Q: What does DFT-r2SCAN give for Gd2MoO2 (I4/mmm)?
A: The atomic volume is 20 Å^3/atom.

Q: What does r2SCAN+D4 give for ordered InSe0.5S0.5 (No. 10) (1/1 superlattice)?
A: The atomic volume is 25 Å^3/atom.

Task: estimate the DFT-r2SCAN result for ordered Cs0.5Rb0.5Mg0.5Cd0.5Sb (No. 6) (2/2 superlattice).
Answer: B0 20 GPa

Q: What does DFT-PBEsol give for CoNi (P4/nmm) (4 + 4 superlattice)?
A: The density of electronic states g(E) within roughly 0.4 eV on either side of the Fermi level is 1.266 states/eV per atom, the spin polarisation near the Fermi level is -61.66 %, the largest local spin magnetic moment μ_spin is 1.627 Bohr magnetons, the magnetocrystalline anisotropy energy (positive for an easy axis) is -0.014 meV atom⁻¹, the magnetocrystalline anisotropy energy density (positive for an easy axis) is -0.218 MJ/m³ and the M_orb for the most magnetic atomic species is 0.068 Bohr magnetons.
As measured, Co0.5Ni0.5 (alloy, Fm-3m) has a magnetic anisotropy constant of -0.0108 MJ/m³ (293 K, K1; composition in %). As measured, CoNi (alloy, Fm-3m) has an ordered moment of 1.8 μB (for Co, neutron diffuse scattering).